First-principles data

Nb4As3P [C2, #5] was studied in PBE, where its ΔE_mix vs. I41md NbP and I41md NbAs equals 10.84 meV/atom.

BiSbS3 [Cm, #8] was studied in PBE+D3(BJ), where its unit cell dimension a equals 6.835 Å, its unit-cell parameter b equals 3.945 Å, its unit cell dimension c equals 9.381 Å, its ρ equals 5.778 g/cm3, its average nearest-neighbor distance equals 2.734 Å and its average distance between S and its 3 nearest neighbours equals 2.760 Å.

Within PBE+D3(BJ), ε-InSe [P-6m2, #187] (with -2% equibiaxial strain applied parallel to (0001)) is found to have a unit cell dimension a of 3.944 Å and a unit cell dimension c of 16.80 Å. In the lab, unstrained InSe (P-6m2) shows a = 4.005, c = 16.64 Å (X-ray diffraction).

Within rev-vdW-DF2, Br substituting for Se (site 1 of 4) in HfZrSe4 [P-3m1] (1 in 24) is found to have a substitutional energy of -0.45 eV.

A (11-20)-cut slab of HfSn (thickness of about 8 Å, with substitution of the outermost Hf by Rh) was studied in LDA (VWN), where its average DOS within approximately ±0.2 eV of the Fermi level equals 0.594 states/eV per atom.

The P_{S} defect (next to 3 Cd and 1 Mn) in Cd2MnS3 [P3m1, #156] (1 in every 12 substituted) was studied in MACE-MPA-0 (machine-learned potential) (remark: not the ground state), where its substitutional energy equals 1.64 eV.

The (0 0 1) facet of HfGa2 [I41/amd, #141] (d_slab = 18.9 Å) was studied in PBEsol, where its surface energy equals 1.52 J/m².

Within PBE, L12 Pd3Pt [Pm-3m, #221] (remark: doubtful) is found to have an average DOS within approximately ±0.4 eV of the Fermi level of 1.602 states/eV per atom.

TiGeSi [C2/c, #15] was studied in PBE, where its atomic volume equals 15.2 Å^3/atom.

Within PBEsol, Co3Ir6Ag2Cu [Pm, #6] is found to have an atomic volume of 13.4 Å^3/atom.

The (11-20) facet of YSc [P-6m2, #187] (d_slab = 13.8 Å) was studied in PBE (remark: doubtful: it includes the strain energy of another functional's geometry), where its surface energy equals 1.18 J/m².

Within PET-OMat-S (machine-learned potential), Al4GaB7N12 [P3m1, #156] is found to have a bulk elastic modulus of 256 GPa.

Hf2SnGeO8 [Immm, #71] was studied in r²SCAN, where its unit cell dimension a equals 6.245 Å, its unit-cell parameter b equals 6.646 Å and its unit cell dimension c equals 6.697 Å.

Within r²SCAN, N substituting for O (next to 2 Al and 2 Hf) in Al4HfTiO10 [Amm2] (10% N) is found to have a unit cell dimension a of 9.901 Å, a unit-cell parameter b of 3.680 Å, a unit cell dimension c of 9.320 Å, an average nearest-neighbor distance at the 4-coordinate dopant site of 2.093 Å and a relative change in mean atomic volume of 0.510 %.

Within r²SCAN, the (10-10) facet of δ′-NbN (d_slab = 5.1 Å) (remark: doubtful: it includes the strain energy of another functional's geometry) is found to have a surface energy of 2.30 J/m².

The (0001) surface of VAlBi [P3112] (7.2 Å film) was studied in vdW-DF-cx, where its electron work function equals 3.94 eV.

The Pb_{Mo} defect in body-centered cubic Mo (doped with 6.25% lead) was studied in r²SCAN, where its average DOS within approximately ±0.4 eV of the Fermi level equals 0.608 states/eV per atom.

Within Vashishta (force field), alpha-cristobalite SiO2 [P41212] is found to have an atomic volume of 13.5 Å^3/atom. In experiments on SiO2 (P41212), the volume is 14.40 Å³/atom (338 K, diffraction).

Within r²SCAN, α-WO3 [P4/nmm, #129] is found to have a unit cell dimension a of 5.300 Å and a unit cell dimension c of 3.970 Å. In experiments on it, a = 5.25, c = 3.915 Å (α (tetragonal), phase stable 720 to 900 C).

Within PBEsol, a (100) film of IrTe2 (about 10 Å thick, with S for the outermost Te) is found to have an electron work function of 5.33 eV.

Within PBE, the (100) surface of TiO2(B) [C2/m] (11.6 Å film) is found to have a calculated band-gap energy of 1.69 eV. Experimentally, TiO2 (TiO2 (B), C2/m) has a band gap of 3.0 eV (n-type).

Within PBE+D4, a sheet of Bi2Te2Se [R-3m] (2 layers) is found to have a CBM depth below vacuum of 4.46 eV.

NaCoF4 [Cmmm, #65] was studied in PBEsol, where its largest local magnetic moment (spin contribution) equals 2.934 Bohr magnetons.

Within PBE, the neutral Vac_{Mg} defect (site 2 of 2) in Mg2Zn3O5 [R3m, #160] (30-atom supercell) is found to have a total spin moment per cell of 2 Bohr magnetons and a largest local magnetic moment (spin contribution) of 0.319 Bohr magnetons.

Within HSEsol, the neutral In_{Al} defect (site 1 of 3) in In2Al3Sb5 [P1, #1] (30-atom supercell) is found to have a calculated largest gap near E_F of 0.961 eV and a calculated HOMO-LUMO energy gap ΔE_HL of 0.961 eV.

Hg7S2Te5 [Cm, #8] was studied in MACE-MPA-0+D3(BJ) (machine-learned potential), where its G_VRH equals 11.67 GPa, its isotropic Young's modulus in the Voigt–Reuss–Hill (VRH) scheme equals 31.83 GPa, its Voigt-Reuss-Hill Poisson ratio ν_VRH equals 0.364, its polycrystalline P-wave velocity equals 2.662 km/s, its speed of sound (shear waves, polycrystal) equals 1.232 km/s and its θ_D from elastic constants equals 129.5 K.

The (1 1 0) facet of PbTe [Fm-3m, #225] (d_slab = 4.5 Å) was studied in LDA, where its calculated band-gap energy equals 0.97 eV. Measurements on bulk PbTe (rock salt, Fm-3m) find a band gap of 0.32 eV (300 K, earlier experiment).

A neutral Mg-on-Au antisite in B2 MgAu [Pm-3m] (32-atom cell) was studied in r²SCAN, where its average DOS within approximately ±0.4 eV of the Fermi level equals 0.273 states/eV per atom.

Within PBE, ZnRh2O4 [Fd-3m] is found to have an atomic volume of 11.4 Å^3/atom. When it is measured, the volume is 11.12 Å³/atom (diffraction).

Within r²SCAN+rVV10, Ni2SbTe2 [P63/mmc, #194] (remark: doubtful: it includes the strain energy of another functional's geometry) is found to have a ΔH_f of -0.29 eV atom⁻¹.

Within PBE, CdZn3O4 [P3m1] is found to have a unit cell dimension a of 3.348 Å and a unit cell dimension c of 11.01 Å.

Within SevenNet-l3i5 (machine-learned potential), the neutral Vac_{Ge} defect (next to 1 S and 2 Se) in Ge4S2TeSe [Pm, #6] (32-atom simulation cell, with respect to the elemental phases) (remark: doubtful: it includes the strain energy of another functional's geometry) is found to have an E_f of 0.57 eV.